Within PBEsol, CaZrO3 [R-3c] is found to have an average electron effective mass of 0.69 mₑ.
Within MS1, Rb2HfClBr5 [I4mm] is found to have an enthalpy of formation of -1.85 eV atom⁻¹.
ordered In0.25Ga0.75P0.25Sb0.75 [Amm2] was studied in PBEsol, where its volume equals 27.8 Å^3/atom.
Within mBEEF, MnCuPt8 [P4/m] (remark: not the ground state; doubtful: it includes the strain energy of another functional's geometry) is found to have an enthalpy of formation of -0.21 eV atom⁻¹.
Within r2SCAN, CuAg2SnTe4 [I-42m] is found to have a volume of 30.9 Å^3/atom.
Au2InScSe3S [P1] was studied in HSE12s, where its computed bandgap equals 1.74 eV.
Y2CuZnP2O2 [P-4m2] was studied in HSE06, where its computed bandgap equals 0.00 eV.
IrRh2Al3 [Cmmm] was studied in r2SCAN, where its enthalpy of formation equals -1.13 eV atom⁻¹.
Within HSE12s, double perovskite Ba2MnWO6 [Fm-3m] (remark: not the ground state) is found to have a magnetic moment per atom of 0.50 μB/atom.
Within r2SCAN, Rb2HfBr4I2 [C2/m] ([010] axis strained uniaxially by -1.2%) is found to have a unit-cell parameter a of 13.80 Å, a b of 7.624 Å, a c of 7.832 Å, a volumetric mass density of 4.487 g/cm³, an avg. NN distance rNN of 2.894 Å and a shortest I nearest-neighbour distance of 2.874 Å.
rocksalt CdS (uniaxial strain ∥ [001]: +4.5%, transverse dimensions constant) was studied in HSE06 (remark: without LO-TO splitting), where its highest optical phonon frequency at Γ equals 129 cm^-1. When CdS (F-43m) is measured, the highest zone-centre phonon is 246 cm⁻¹ (film, 4.1 nm, 100 K, in situ resonant Raman).
Within r2SCAN, ordered Ba0.5Sr0.5Au2AgZn2 [C2/m] (external pressure of 3 GPa) is found to have a unit-cell parameter a of 16.20 Å, a b of 4.471 Å, a c of 7.736 Å, a volumetric mass density of 10.05 g/cm³, an avg. NN distance rNN of 2.743 Å and a shortest Au nearest-neighbour distance of 2.573 Å.
Within HSE06, La2CoCuC [P4/mmm] is found to have a lowest Γ-point phonon frequency excluding acoustic modes (imaginary reported as negative) of 29.35 cm^-1.
Ti3TaNb2W3Al3 [Imm2] was studied in PBEsol, where its volume equals 16.1 Å^3/atom.
Within PET-MAD-S 1.6 (machine-learned potential), Pb2CdSn3S6 [C2/m] (remark: without LO-TO splitting) is found to have a highest optical phonon frequency at Γ of 258 cm^-1.
Hf3TiRh4Sb4 [P-43m] was studied in HSE06, where its lowest Γ-point phonon frequency excluding acoustic modes (imaginary reported as negative) equals 105.6 cm^-1.
antifluorite Rb2S [Fm-3m] was studied in TPSS, where its computed bandgap equals 2.43 eV.
Pd3In [Pm-3m] ([110] axis strained uniaxially by -1.6%) was studied in HSE06, where its volume equals 16.0 Å^3/atom.
HfAuGa [F-43m] was studied in WC, where its average electron effective mass equals 0.37 mₑ.
Within PBEsol+D3(BJ), GeC [P42/mnm] is found to have a computed bandgap of 2.10 eV.
Within sX-LDA, GeSi2 [I4_1/amd] is found to have a computed lowest direct bandgap of 0.728 eV.
Within PET-OMat-S (machine-learned potential), Na2LaBiTe4 [P2/m] is found to have a volume of 34.5 Å^3/atom.
Ag2POF5 [Imm2] was studied in HSE06, where its computed lowest direct bandgap equals 3.775 eV.
GaInNAs [Pmn2_1] (-2% biaxial strain parallel to (001)) was studied in PBEsol (remark: without LO-TO splitting), where its highest optical phonon frequency at Γ equals 571 cm^-1.